Calculated properties

When rock salt LiCl (Fm-3m, no. 225) is calculated with PBEsol (remark: without LO-TO splitting), the highest phonon wavenumber at q = 0 (without LO–TO splitting) is 207 cm-1. Measurements on LiCl (Fm-3m) find a highest zone-centre phonon of 201 cm⁻¹ (film, far-infrared transmission).
We ran PBEsol on the tantalum carbide TaC2 (P6/mmm, no. 191) and found that its electronic density of states near the Fermi level (within about 0.2 eV) is 0.450 states/eV per atom and its average electron speed at the Fermi level is 7.792 10⁵ m/s.